Computed values

Formula	Symmetry	System	Functional	Remark	Result	experimental value
RhAgP2O8	C2/m	-	r²SCAN	-	spin polarisation near the Fermi level -22.18 %; largest spin moment on one atom 0.440 μB	-
MnFe2Si3	#65	-	PET-OMat-S (machine-learned potential)	-	volume 13.3 Å³ per atom	-
tetragonal SrTiO3	#140	-0.75% isotropic strain within the (110) plane	r²SCAN	-	volume 11.9 Å³ per atom	unstrained SrTiO3 (I4/mcm): volume 11.84 Å³/atom (diffraction)
GdAgOS	#129	-	MACE-MPA-0 (machine-learned potential)	without LO-TO splitting	top optical phonon 477 cm⁻¹	-